Calculated properties

Crystal	Space group	Method	Remark	Total magnetic moment per atom [μB per atom]	experimental value
Cr2N (chromium heminitride)	No. 162	vdW-DF-cx	-	0.00	-
C14 Laves phase Fe2Nb	No. 194	PBE+D3	-	0.13	-
D022 Ni3V	-	optB86b-vdW	-	0.00	-
BaMnF4 (barium manganese tetrafluoride)	No. 36	revPBE	in its own antiferromagnetic order	0.00	-
GdB6	Pm-3m	r²SCAN0	in its own antiferromagnetic order	0.00	-
HfInPd2	No. 225	vdW-DF3-opt2	-	0.00	-
spinel CoCr2O4	Fd-3m	r²SCANh	-	0.43	net moment = 0.0114 μB/atom (the net moment of a conical spiral, on a single crystal)
CeIn3	No. 221	optB88-vdW	in its own antiferromagnetic order	0.00	-